Q: What does PBEsol give for D019 AlTi3 (ε_biax = -1% in the (11-20) plane)?
A: The volume per atom is 15.9 Å³ per atom.
In the lab, unstrained AlTi3 (P63/mmc) shows a volume of 16.72 Å³/atom (300 K, diffraction).

Q: What does r2SCAN+D3(BJ) give for ReF6 (R-3)?
A: The volume per atom is 14.0 Å³ per atom.

Task: estimate the PBEsol result for FeHfSb (P6_3mc).
Answer: volume per atom 17.4 Å³ per atom

Q: What does r²SCAN give for Os2PuSi2 (I4/mmm)?
A: The volume per atom is 17.0 Å³ per atom.

Q: What does PET-OMAD-S (machine-learned potential) give for Al2Co2Ir2CuHf (P-4m2)?
A: The volume per atom is 13.2 Å³ per atom.

Task: estimate the rVV10 result for ScAl3S4F4 (P3m1).
Answer: volume per atom 20.2 Å³ per atom

Task: estimate the rev-vdW-DF2 result for V3TiS2Se4Te2 (P3m1).
Answer: volume per atom 20.5 Å³ per atom

Q: What does HSE06 give for Be2BO3H (R-3c) (-1.5% biaxial strain in the (0001) plane)?
A: The volume per atom is 9.4 Å³ per atom.

Task: estimate the BEEF-vdW result for SrB2PbSe6 (R-3).
Answer: volume per atom 30.0 Å³ per atom

Task: estimate the MACE-MPA-0 (machine-learned potential) result for ZrLi2Rb2S4 (P2) (C222 site ordering, fraction of unlike pairs = 100%).
Answer: volume per atom 28.7 Å³ per atom

Task: estimate the r²SCAN result for CdMnTe2 (Cm) (+2% biaxial strain in the (001) plane).
Answer: volume per atom 34.2 Å³ per atom

Task: estimate the HSE06 result for Ga4AgCuNi6 (I4/mmm) (ε_biax = +1% in the (100) plane).
Answer: volume per atom 12.4 Å³ per atom

Q: What does PBEsol give for Zr4C2AsO (R-3m)?
A: The volume per atom is 14.1 Å³ per atom.

Q: What does rev-vdW-DF2 give for TiO3 (Cmcm)?
A: The volume per atom is 10.4 Å³ per atom.

Task: estimate the r²SCAN result for Zn6MgS6Se (R3m) (at 1.5 GPa).
Answer: volume per atom 20.0 Å³ per atom

Task: estimate the r2SCAN+rVV10 result for Cd3Ag2Y2 (C2/m).
Answer: volume per atom 22.3 Å³ per atom

Task: estimate the r2SCAN+D3(BJ) result for Zr2Pt2S6TeSe (P1).
Answer: volume per atom 21.8 Å³ per atom

Q: What does MACE-MPA-0 (machine-learned potential) give for Sc2GeTe (P3m1) (P3m1 order with 25% unlike pairs)?
A: The volume per atom is 23.7 Å³ per atom.

Q: What does SevenNet-0 (machine-learned potential) give for matlockite-type GdOCl ([001] axis strained uniaxially by -3%)?
A: The volume per atom is 17.7 Å³ per atom.

Q: What does r²SCAN give for V5Si (Cmmm)?
A: The volume per atom is 13.1 Å³ per atom.

Q: What does PET-OMat-S (machine-learned potential) give for ZrTaMo4 (Cmmm)?
A: The volume per atom is 17.0 Å³ per atom.

Q: What does r²SCAN give for CrMo6V (Cmmm)?
A: The volume per atom is 14.8 Å³ per atom.

Q: What does r²SCAN give for MgCd5ZnTe7 (R3m) (+2% uniaxial strain along [11-20])?
A: The volume per atom is 34.3 Å³ per atom.

Task: estimate the PBEsol result for AlMoVGe3 (Cm).
Answer: volume per atom 14.6 Å³ per atom

Task: estimate the LDA result for Y2Ge2O7 (C2/c).
Answer: volume per atom 13.3 Å³ per atom
In the lab, Y2Ge2O7 (P41212) shows a volume of 13.02 Å³/atom (diffraction).

Q: What does PBEsol give for bcc Ru?
A: The volume per atom is 13.7 Å³ per atom.
Experiment gives Ru (P63/mmc) a volume of 13.57 Å³/atom (diffraction).

Q: What does CHGNet 0.3.0 (machine-learned potential) give for ULi2O4 (I4/mmm)?
A: The volume per atom is 14.1 Å³ per atom.
Experimentally, ULi2O4 (Pnma) has a volume of 11.73 Å³/atom (diffraction).

Task: estimate the r2SCAN+D3(BJ) result for C6H5ClN2O2 (Pc) (at 0.5 GPa).
Answer: volume per atom 10.1 Å³ per atom
In experiments on C6H5ClN2O2 (Pc) at ambient pressure, the volume is 11.31 Å³/atom (293 K, diffraction).

Q: What does LDA give for CS2 (P42/mnm) (at 2 GPa)?
A: The volume per atom is 19.8 Å³ per atom.

Task: estimate the MACE-MPA-0 (machine-learned potential) result for Ga2Hf5C3 (R-3m) (ε_biax = +1.6% in the (10-10) plane).
Answer: volume per atom 16.0 Å³ per atom

Task: estimate the GAM result for Ga5InZn2Sr2 (C2).
Answer: volume per atom 22.9 Å³ per atom

Q: What does PBEsol give for Ag3Ca4Ge (R-3m) ([11-20] axis strained uniaxially by +1.6%)?
A: The volume per atom is 23.9 Å³ per atom.